Computed values

crystal	space group	case	experiment	theory	volume [Å³ per atom]
PtFe	R-3m, No. 166	-	PtFe (P4/mmm): volume 13.70 Å³/atom (diffraction)	PBEsol	14
Cu4SnSiO8	C2/m	-	-	SevenNet-0 (machine-learned potential)	11
chalcopyrite CuGaS2	I-42d	-	volume 18.75 Å³/atom (diffraction)	PBE	19
CoPdGe2	Pmn2_1, No. 31	-1.5% uniaxial strain along [100]	-	PET-MAD-S 1.6 (machine-learned potential)	14
BaNi2As2	C2/m, No. 12	-	-	PBE	20
ordered Ga0.5Al0.5N	R3m, No. 160	at 1.5 GPa	-	CHGNet 0.3.0+D3(BJ) (machine-learned potential)	11
HfSSe	P3m1	+0.5% biaxial strain in the (0001) plane	-	LDA	22
MgSnO2	Pmm2, No. 25	-	-	PET-MAD-S 1.6 (machine-learned potential)	18
In5GaN6	P3m1, No. 156	-	-	PET-OMat-S (machine-learned potential)	15
YAlSe3	Imma	-	-	SevenNet-0 (machine-learned potential)	24
InAlAsSb	P3m1	+0.75% biaxial strain in the (10-10) plane	-	SevenNet-0 (machine-learned potential)	30
Mg4SnSiO8	F-43m, No. 216	-	-	rigid-ion Morse (force field)	11